Calculated properties

Calculations on In4P3Sb in Pmm2 (on the lattice of In4As3Sb) with DFT-r2SCAN (remark: without LO-TO splitting) yield a highest phonon wavenumber at q = 0 (without LO–TO splitting) of 290 cm^-1.

With DFT-PBEsol, we obtain for CaZrO₃ in R-3c, No. 167 (remark: without LO-TO splitting) a highest phonon wavenumber at q = 0 (without LO–TO splitting) of 784 cm^-1.

Calculations on CsNaOsO4 in I-4 (-0.5% biaxial strain in the (100) plane) with DFT-PBEsol (remark: without LO-TO splitting) yield a highest phonon wavenumber at q = 0 (without LO–TO splitting) of 888 cm^-1.

With PET-OMat-S (machine-learned potential), we obtain for ZrSiSb2 in Amm2 (remark: without LO-TO splitting) a highest phonon wavenumber at q = 0 (without LO–TO splitting) of 339 cm^-1.

Calculations on Fe₅Ni in P4/mmm, No. 123 (ε_[001] = +3%, uniaxial) with DFT-PBEsol (remark: not the ground state; without LO-TO splitting) yield a highest phonon wavenumber at q = 0 (without LO–TO splitting) of 311 cm^-1.

With MACE-MPA-0 (machine-learned potential), we obtain for B33 NiTi in Cmcm (-1% biaxial strain in the (001) plane) (remark: without LO-TO splitting) a highest phonon wavenumber at q = 0 (without LO–TO splitting) of 218 cm^-1.

Calculations on Ca₂Pd₃Si in R-3m, No. 166 with DFT-PBEsol (remark: without LO-TO splitting) yield a highest phonon wavenumber at q = 0 (without LO–TO splitting) of 286 cm^-1.

Calculations on CuHfN₂ in I4₁/amd, No. 141 with DFT-PBEsol (remark: without LO-TO splitting) yield a highest phonon wavenumber at q = 0 (without LO–TO splitting) of 641 cm^-1.

Calculations on Sr₂Sc₂O₅ in P4/mmm, No. 123 with MACE-MPA-0+D3(BJ) (machine-learned potential) (remark: without LO-TO splitting) yield a highest phonon wavenumber at q = 0 (without LO–TO splitting) of 748 cm^-1.

With DFT-r2SCAN, we obtain for InB₄N₃As₂ in R3m, No. 160 (remark: without LO-TO splitting) a highest phonon wavenumber at q = 0 (without LO–TO splitting) of 1128 cm^-1.

With r2SCAN+D3(BJ)-ATM, we obtain for cubic BaZrO₃ (remark: without LO-TO splitting) a highest phonon wavenumber at q = 0 (without LO–TO splitting) of 503 cm^-1. In experiments on it, the highest zone-centre phonon is 516 cm⁻¹ (cubic perovskite, single crystal, infrared reflectivity with Kramers-Kronig analysis).

With DFT-PBEsol, we obtain for Li₃IrO₄ in Cmmm, No. 65 (remark: not the ground state; without LO-TO splitting) a highest phonon wavenumber at q = 0 (without LO–TO splitting) of 690 cm^-1.

With MACE-MPA-0+D3(BJ) (machine-learned potential), we obtain for Cs₂NaTa₃O₉ in P-3m1, No. 164 (remark: without LO-TO splitting) a highest phonon wavenumber at q = 0 (without LO–TO splitting) of 835 cm^-1.

Calculations on Ti₃Co₂Cu in P4/mmm, No. 123 (under biaxial strain of -3% in the (001) plane) with DFT-PBEsol (remark: without LO-TO splitting) yield a highest phonon wavenumber at q = 0 (without LO–TO splitting) of 295 cm^-1.

With DFT-r2SCAN, we obtain for GaAl3As2PSb in Pm (+1% biaxial strain in the (001) plane, other dimensions held) (remark: without LO-TO splitting) a highest phonon wavenumber at q = 0 (without LO–TO splitting) of 402 cm^-1.

With DFT-r2SCAN, we obtain for Cs₅K₃S₂Se₂ in Cm, No. 8 (ε_[100] = -2.4%, uniaxial) (remark: without LO-TO splitting) a highest phonon wavenumber at q = 0 (without LO–TO splitting) of 174 cm^-1.

Calculations on Sc₂Pd₃Pt in R-3m, No. 166 with DFT-PBEsol (remark: without LO-TO splitting) yield a highest phonon wavenumber at q = 0 (without LO–TO splitting) of 316 cm^-1.

Calculations on PdPtAgAl in I4/mmm, No. 139 (using the PdPtAgGa cell parameters) with DFT-r2SCAN (remark: without LO-TO splitting) yield a highest phonon wavenumber at q = 0 (without LO–TO splitting) of 340 cm^-1.

Calculations on CsKAuSb in P2₁/m, No. 11 (at 2 GPa) with DFT-r2SCAN (remark: without LO-TO splitting) yield a highest phonon wavenumber at q = 0 (without LO–TO splitting) of 188 cm^-1.

Calculations on Hf₄CN in I-4m2, No. 119 with DFT-PBEsol (remark: without LO-TO splitting) yield a highest phonon wavenumber at q = 0 (without LO–TO splitting) of 611 cm^-1.

With DFT-r2SCAN, we obtain for CsC₂N₂Br in R-3m, No. 166 (remark: without LO-TO splitting) a highest phonon wavenumber at q = 0 (without LO–TO splitting) of 2207 cm^-1.

Calculations on WAlO₄ in Cmmm, No. 65 (under biaxial strain of +3.6% in the (010) plane) with DFT-PBEsol (remark: without LO-TO splitting) yield a highest phonon wavenumber at q = 0 (without LO–TO splitting) of 805 cm^-1.

With DFT-r2SCAN, we obtain for In₇P₂As₃Sb₂ in R3m, No. 160 (ε_[1-100] = -1.5%, uniaxial) (remark: without LO-TO splitting) a highest phonon wavenumber at q = 0 (without LO–TO splitting) of 316 cm^-1.

Calculations on LaCuN in P4₂/mmc, No. 131 with DFT-PBEsol (remark: without LO-TO splitting) yield a highest phonon wavenumber at q = 0 (without LO–TO splitting) of 676 cm^-1.